DFT results

CsF<sub>2</sub>Rb [P4/mmm] / PET-MAD-S 1.6 (machine-learned potential) / ΔE<sub>f</sub>: -2.87 eV/atom
GeO<sub>2</sub>S<sub>2</sub>Sn [Cmmm], under 12 GPa pressure / revPBE+D3(BJ) (remark: doubtful) / DOS near E<sub>F</sub> (about ±0.2 eV): 0.085 states/eV per atom
S<sub>3</sub>SeSn<sub>2</sub> [Imm2], +1.2% uniaxial strain parallel to [100] / r²SCAN / unit-cell parameter a: 7.514 angstrom / b: 7.525 angstrom / cell parameter along the c axis: 10.49 angstrom / D<sub>calc</sub>: 4.621 g/cc / average distance from each atom to its closest neighbor: 2.598 angstrom / minimum distance from Sn to its nearest neighbors: 2.571 angstrom
MnPtGa [P63/mmc], -1.6% biaxial strain in the (0001) plane / LDA / volume: 13.5 Å^3/atom [lab value: unstrained MnPtGa (P63/mmc): volume = 15.08 Å³/atom (diffraction)]
TaW<sub>2</sub> [Fmmm], +1.2% uniaxial strain parallel to [001] / MACE-MPA-0 (machine-learned potential) / energy relative to the unstrained structure: 2.174 meV per atom / axial stress under uniaxial loading (tensile positive): 3.451 GPa
Al<sub>6</sub>CoCu<sub>2</sub>Mn<sub>3</sub> [P4/mmm], under 10 GPa pressure / PBEsol / net magnetization: 0.45 μ_B/atom
GeSi [P6<sub>3</sub>/mmc] / r²SCAN / ΔE<sub>f</sub>: 0.46 eV/atom
α-lithium nitride / LDA / calculated E<sub>gap</sub>: 1.10 eV [lab value: band gap = 2.18 eV (hexagonal alpha-Li3N, single crystal, optical measurement)]
Hg6S2SeTe3 [Cm], -2% biaxial strain in the (001) plane / MACE-MPA-0+D3(BJ) (machine-learned potential) / volume: 30.7 Å^3/atom
spinel zinc indate [Fd-3m], +1% uniaxial strain parallel to [111] / CHGNet 0.3.0 (machine-learned potential) / energy relative to the unstrained structure: 0.484 meV per atom / axial stress under uniaxial loading (tensile positive): 1.214 GPa
hexagonal tungsten disilicide / revTPSS / volume: 13.2 Å^3/atom [lab value: WSi2 (I4/mmm): volume = 13.48 Å³/atom (diffraction)]
Ni<sub>4</sub>ScZn<sub>8</sub> [I4/mmm] / PBE / unit-cell parameter a: 8.460 angstrom / cell parameter along the c axis: 5.039 angstrom